Benchmark for Dy2Au2In (P4/mbm)

Volume. Calculations give 23.12 Å³/atom with r2SCAN. Measurements give 22.99 Å³/atom (diffraction).